ordered Hf0.5Ti0.5Sn (P4/mmm) (with the lattice vectors of HfTiAl2) was studied in HSE06, where its calculated band gap equals 0.00 eV.
Within HSE12+SOC, Ga3 In1 P1 Sb3 (P3m1) (under uniaxial strain of -1% in the [0001] direction) is found to have a calculated band gap of 0.27 eV.
Within HSE06, Cu1 La2 Si1 (Pmmm) (with the lattice vectors of La2AgSi) is found to have a calculated band gap of 0.00 eV.
Ru1 Ti2 (I4/mmm) was studied in GAM, where its calculated band gap equals 0.00 eV.
Within HSE06, rutile-type RuO2 (strained +2.25% in shear between [100] and [001]) is found to have a calculated band gap of 0.00 eV. In the lab, unstrained RuO2 (rutile, P42/mnm) shows a band gap of 0 eV (metallic, no gap).
Mg2 Mn2 S3 Te1 (Pm) was studied in LDA, where its calculated band gap equals 0.00 eV.
Al2 C2 Ti3 V1 (P3m1) was studied in HSE12, where its calculated band gap equals 0.00 eV.
Bi2 Br1 Cl1 Mg2 S4 (Cm) was studied in HSE06, where its calculated band gap equals 3.05 eV.
Al1 B1 Hf1 Ti2 (P4/mmm) was studied in HSE06, where its calculated band gap equals 0.00 eV.
Ga1 In3 S1 Se1 Te2 (Cm) (strained +6.75% in shear between [001] and [010]) was studied in r2SCAN+D3(BJ), where its calculated band gap equals 0.85 eV.
Within PBEsol, Nb1 Ru1 (Cmcm) is found to have a calculated band gap of 0.00 eV.
Ag1 Cd1 H6 Ir1 (F-43m) (with the lattice vectors of NaCdIrH6) was studied in HSE06, where its calculated band gap equals 3.54 eV.
Co2 Ga1 Ge1 Sr2 (P4mm) (with the lattice vectors of Sr2Ir2GaGe) was studied in HSE06, where its calculated band gap equals 0.00 eV.
Within DD-RSH-CAM, Ca1 O1 (under uniaxial strain of -3% in the [110] direction) is found to have a calculated band gap of 6.88 eV. Experimentally, unstrained Ca1 O1 (Fm-3m) has a band gap of 7.0 eV.
Within PBEsol, Ge3 Pt1 Y1 (I4mm) is found to have a calculated band gap of 0.00 eV.
Ba2 Ca4 S5 Se1 (C2/m) was studied in HSE06, where its calculated band gap equals 3.15 eV.
Ir1 Na1 Se2 (R-3m) was studied in HISS+SOC, where its calculated band gap equals 2.31 eV.
Ag2In5Al (I4/mmm) was studied in HSE06, where its calculated band gap equals 0.00 eV.
Br2 Cl4 Mo1 Rb2 (I4/mmm) (with the lattice vectors of Cs2MoCl4Br2) was studied in HSE06, where its calculated band gap equals 1.46 eV.
Within HSE06, H6 K2 Si1 (Fm-3m) is found to have a calculated band gap of 3.08 eV.
Within HSE06, B2PN (P-4m2) is found to have a calculated band gap of 1.31 eV.
Within HSE06, Ag2 Ba1 Ca1 Sn2 (Imm2) (biaxially strained by -0.75% in the (100) plane) is found to have a calculated band gap of 0.00 eV.
Within PBEsol+U, O3 Ra1 Zr1 (Pm-3m) is found to have a calculated band gap of 3.13 eV.
As2 Ni2 Sr1 (P-3m1) was studied in r2SCAN, where its calculated band gap equals 0.00 eV. In the lab, As2 Ni2 Sr1 (I4/mmm) shows a band gap of 0 eV (a metal, no gap).